orthorhombic Cr7C3: calculated and measured properties

Volume
- calculated, DFT (PBE): 9.38 Å³/atom
- calculated, HSEsol: 10.53 Å³/atom
- calculated, revTPSS: 9.16 Å³/atom
- calculated, DFT (PBEsol): 9.09 Å³/atom
- calculated, PBE+D3: 9.15 Å³/atom
- calculated, B3LYP: 11.22 Å³/atom
- calculated, rev-vdW-DF2: 9.26 Å³/atom
- calculated, PET-OMATPES (a learned potential that was trained on r2SCAN), at its own relaxed structure and not DFT's: 9.22 Å³/atom
- calculated, RPBE: 9.54 Å³/atom
- calculated, PBE0: 10.87 Å³/atom
- calculated, HSE06 hybrid DFT: 11.03 Å³/atom
- calculated, r2SCAN0: 11.41 Å³/atom
- calculated, r2SCAN meta-GGA: 9.35 Å³/atom
- calculated, DFT-LDA: 8.88 Å³/atom
- expt.: 9.63 Å³/atom (diffraction)

Formation energy
- calculated, optB86b-vdW: -0.161 eV/atom
- calculated, revTPSS: -0.151 eV/atom
- calculated, HSE06 hybrid DFT: 0.275 eV/atom
- calculated, BEEF-vdW: -0.066 eV/atom
- calculated, HSEsol: 0.227 eV/atom
- calculated, HSE06+D3: 0.273 eV/atom
- calculated, r2SCAN meta-GGA: 0.074 eV/atom
- calculated, PET-OMATPES (a learned potential that was trained on r2SCAN), at its own relaxed structure and not DFT's: -0.103 eV/atom
- calculated, DFT-LDA: -0.204 eV/atom
- calculated, BLYP: -0.009 eV/atom
- calculated, PBE0: 0.299 eV/atom
- calculated, vdW-DF-cx: -0.191 eV/atom
- calculated, DFT (PBEsol): -0.189 eV/atom
- calculated, DFT (PBE): -0.109 eV/atom
- expt.: -149.2 kJ/mol, or -0.1546 eV/atom (formation enthalpy, 298 K, adiabatic oxygen combustion calorimetry)